DFT results

formula & symmetry & system & method & result & observed \\
\hline
RbCuBr2 & I4/mcm & - & r2SCAN+rVV10 & orientation-averaged dn/dp 52.18 10⁻³ per GPa; highest photoelastic stress coefficient 37.9 per TPa; highest AO figure of merit for longitudinal acoustic waves 85.14 10⁻¹⁵ s³/kg; highest value of the Brillouin figure n⁷p²/(ρv) 858.4 10⁻⁹ m² s/kg & - \\
NbTeI & R3m & gap: G0W0, wavelength: 1064, thickness: 500 & r2SCAN+rVV10 with independent particles and G0W0's gap & high-frequency dielectric constant ε_∞ in the independent-particle approximation 13.94 & - \\
honeycomb Na2IrO3 & - & - & r²SCAN & crystal density 7.03 g/cm3; decomposition energy ΔE_d (compound minus competing phases) 8 meV per atom; cohesive energy (E_coh) 4.34 eV atom⁻¹; total density of states (TDOS) at E_F 0.11 per eV per atom & - \\
SrNiAl2Si & I4mm & - & PBEsol & Allen–Dynes logarithmic average frequency 22.9 meV; twice the first moment of the Eliashberg function α²F(ω) 222 meV² & - \\
CaTh2CN2 & P-3m1 & - & r2SCAN, under hydrostatic pressure & hydrostatic bulk modulus 131 GPa & - \\
MgSnGeO5 & C2/c & - & r²SCAN & calculated lowest direct bandgap 3.38 eV & - \\
BN & P63/mmc & - & HSE06 & calculated lowest direct bandgap 5.48 eV & BN (hexagonal (h-BN), P63/mmc): smallest direct gap 6.4 eV (film, 300 K, photocurrent spectroscopy) \\
LiRhSeS & P3m1 & temperature: 300, bands: hse06, carriers: holes, doping: 19 & AMSET without the carriers' screening of phonons (r2SCAN's bands fitted to HSE06's, with spin-orbit coupling) & S (AMSET, p = 10¹⁹ cm⁻³, T = 300 K) 478 μV/K & - \\
Hg2O & C2/c & temperature: 600 & a constant relaxation time in r2SCAN with spin-orbit coupling & S (undoped, T = 600 K) -29 μV/K & - \\
BiO2 & P42/mnm & - & r2SCAN, from the optical spectrum & free-carrier plasma energy 3.63 eV & - \\
La2OSeF2 & R-3m & - & DD-r2SCANH with spin-orbit coupling & calculated band gap E_g 4.35 eV & - \\
CsTlI3 & Cm & - & r²SCAN & volume per atom 50.2 Å^3/atom & - \\
NaLaNb4O12 & P2 & - & HSE06 & calculated band gap E_g 3.92 eV & - \\
CaFeH3 & Pm-3m & - & r²SCAN & volume per atom 8.5 Å^3/atom & - \\
RaPt2P & P4/nmm & - & r2SCAN+rVV10 & crystal density 11.45 g/cm3; decomposition energy ΔE_d (compound minus competing phases) 70 meV per atom; cohesive energy (E_coh) 5.26 eV atom⁻¹; total density of states (TDOS) at E_F 0.36 per eV per atom & - \\
Bi2Sn2Te5 & P-3m1 & - & r²SCAN & crystal density 6.88 g/cm3; decomposition energy ΔE_d (compound minus competing phases) 2 meV per atom; cohesive energy (E_coh) 2.76 eV atom⁻¹ & - \\